DFT results

At the DD-RSH-CAM+SOC level, Mo1 O4 Zn1 (P2/c) shows a computed widest gap near the Fermi level of 4.497 eV and a computed gap between filled and empty levels of 4.497 eV. Experimentally, it has a band gap of 3.22 eV (wolframite).

According to HSE06 hybrid DFT, a substitutional mercury impurity at the aluminum site (HgAl) (site 1 of 4) in Al3 Cu1 (R-3m) (1/24 substitution) has a density of states within about 0.4 eV of the Fermi level of 0.318 states/eV per atom.

At the r2SCAN meta-GGA level, half-Heusler DyPtSb shows a volume of 24 Å³/atom.

At the PET-OMAD-S+D3(BJ) (machine-learned potential) level, wurtzite HgSe shows a bulk modulus of 55 GPa. When HgSe (F-43m) is measured, the bulk modulus is 50 GPa.